Within HSE, monoclinic NiP2 (space group C2/c) (on the r2SCAN structure) is found to have a theoretical smallest direct band-gap energy Eg,dir of 1.50 eV. In experiments on it, the band gap is 0.5 eV (monoclinic, polycrystal, thermal gap extrapolated to 0 K, resistivity vs temperature).
pyrite iron disulphide (space group Pa-3, No. 205) (geometry optimized with r2SCAN) was studied in PBE0, where its theoretical smallest direct band-gap energy Eg,dir equals 2.96 eV.
Within rev-vdW-DF2, olivine lithium nickel phosphate is found to have a spin moment per Ni atom of 1.54 μ_B. Measurements on LiNiPO4 (Pnma) find an ordered moment of 2.2 μB (for Ni, give or take 0.2, at 5 K, by neutron diffraction, on a single crystal).
Within GGA-PBEsol, rhombohedral Bi2Te3 (space group R-3m) is found to have a theoretical band gap of 0.3 eV. Experiment gives it a band gap of 0.14 eV (rhombohedral).